First-principles data

## rutile HfO₂
HSE06 results
calculated minimum direct energy gap: 5.63 eV
lab value: HfO2 (monoclinic, P21/c): smallest direct gap 5.61 eV (powder, 300 K, diffuse reflectance)

## Sc₂CCl₂ in #166
vdW-DF3-opt2 results
calculated minimum direct energy gap: 1.09 eV

## OsTe2 in Pnnm
r²SCAN+rVV10 results
calculated minimum direct energy gap: 1.20 eV

## cubic TiS₂ in #227
HSE06 results
calculated minimum direct energy gap: 0.20 eV

## sodium niobium sulfide Na₃NbS₄ in #121
HSE06 results
calculated minimum direct energy gap: 3.64 eV

## NaLiF2 in P-4m2
HSE06 results
calculated minimum direct energy gap: 8.39 eV

## KAsSe₂ in #15
r²SCAN+rVV10 results
calculated minimum direct energy gap: 1.68 eV

## ordered Ba₀.₅Ca₀.₅ZrO₃ in #146
r2SCAN results
calculated minimum direct energy gap: 4.49 eV

## potassium scandium telluride KScTe₂ in #166
HSE06 results
calculated minimum direct energy gap: 2.24 eV

## NF₈Br in #82
HSE06 results
calculated minimum direct energy gap: 4.64 eV

## VO2F in P21
HSE06 results
calculated minimum direct energy gap: 2.92 eV

## NaLiZnTe2 in P3m1
HSE06 results
calculated minimum direct energy gap: 1.82 eV

## cesium lithium gold iodide Cs₃LiAuI₅ in #1
HSE06 results
calculated minimum direct energy gap: 3.24 eV
calculated Eg (with SOC): 3.09 eV

## ZnGeF₆ in #148
HSE06 results
calculated minimum direct energy gap: 7.31 eV

## CeCl₂F₂ in #139
HSE06 results
calculated minimum direct energy gap: 2.99 eV

## mercury iodide HgI in #166
HSE06+D3 results
calculated minimum direct energy gap: 3.09 eV
theoretical density: 6.56 g/cm3
lab value: HgI (tetragonal, I4/mmm): density 7.7 g/cm³ (X-ray density)

## strontium germanide Sr₂Ge in #225
HSE06 results
calculated minimum direct energy gap: 0.76 eV

## sodium lanthanum tin selenide NaLaSnSe₄ in #40
HSE06 results
calculated minimum direct energy gap: 2.53 eV

## ordered ZnSe₀.₅S₀.₅ in #115
HSE06 results
calculated minimum direct energy gap: 2.76 eV

## Al₂AgAsSe₂ in #119
HSE06 results
calculated minimum direct energy gap: 1.89 eV

## KInSe₂O₆ in #147
HSE06 results
calculated minimum direct energy gap: 4.89 eV

## LiSi₆S in #12
HSE06 results
calculated minimum direct energy gap: 1.36 eV

## TiOBr in Pmmn
HSE06+D3 results
calculated minimum direct energy gap: 2.27 eV
theoretical density: 4.40 g/cm3
lab value: band gap 1.65 eV (bulk), density 4.24 g/cm³ (orthorhombic, X-ray diffraction)

## potassium thallium indium telluride K₂TlInTe₄ in #121
HSE06 results
calculated minimum direct energy gap: 1.36 eV